Calculated properties

Compound  Space group  System  Method  Remark  Result  lab value
NbGa2Al  I4/mmm, No. 139  -  r2SCAN  -  cell volume per atom 15.5 A^3/atom  -
alpha-PbO2-type GeO2  Pbcn, No. 60  temperature: 300, grain: 20  r2SCAN  -  c-axis lattice thermal conductivity at 300 K from the Boltzmann transport equation with r2SCAN 31.29 W/(m·K)  GeO2 (P42/mnm): thermal conductivity 52.9 W/(m K) (film, 1100 nm, along c, 300 K, time-domain thermoreflectance)
NaGaSn2  Pna21, No. 33  -  r2SCAN  -  cell volume per atom 26.8 A^3/atom  -
Li2GaAlSi2  P-4m2, No. 115  -  r2SCAN  -  formation energy per atom -0.24 eV per atom  -
Hf2Te3  R3m, No. 160  -  r2SCAN+rVV10  -  shear modulus μ 19 GPa; modulus of elasticity 47 GPa  -
LaFe3IrSb12 (10-11) surface  R-3, No. 148  NSP calculation  r2SCAN  may be polar  specific surface energy 1.08 J/m2  -
La3Ag  R-3c  (0001) surface  r2SCAN+rVV10  -  specific surface energy 0.91 J/m2  -
CsPbF3  Ima2, No. 46  -  r2SCAN+rVV10  -  net magnetic moment μ 0.00 μB per atom  -
Cu2CdSiTe2S2  C2, No. 5  -  AMSET without the carriers' screening of phonons (r2SCAN's bands fitted to HSE06's, with spin-orbit coupling)  -  μn at 600 K from AMSET 180 cm²/(V s); AMSET thermopower at n = 10¹⁹ cm⁻³ and T = 600 K -185 uV/K; AMSET electron mobility along the second-best axis at 600 K 187 cm²/(V s); polar optical phonon scattering rate of electrons in the pure crystal at 600 K 45.0 per ps; ratio of POP to total scattering rate for electrons in the pristine crystal at T = 600 K 93 %; electron conductivity σn at 600 K (10¹⁹ electrons/cm³, AMSET) 191 S/cm  -
InS  Pnnm, No. 58  temperature: 300  r2SCAN  -  κL along the highest-κ direction at 300 K (r2SCAN, BTE) 8.74 W/(m·K); isotope-pure κph at T = 300 K, averaged over directions (BTE, r2SCAN) 6.09 W/(m·K); Γ_4ph/Γ_total of heat-carrying phonons at 300 K (r2SCAN, BTE) 6.9 %; MFP below which phonons contribute 50% of κ_lat at 300 K (r²SCAN, BTE) 90.6 nm; a-axis lattice thermal conductivity at 300 K (r2SCAN, phonon BTE) 3.11 W/(m·K); κ_lat,b (300 K, BTE, r2SCAN) 6.39 W/(m·K)  -
rutile TaO2  -  -  r2SCAN  -  net magnetic moment μ 0.00 μB per atom  -
hambergite (Be2(BO3)(OH))  -  -  r2SCAN  -  electronic dielectric constant 2.54; frequency of the lowest-lying optic mode at the zone centre 89 cm⁻¹; highest phonon frequency at Γ with the non-analytical term correction 3601 cm⁻¹  -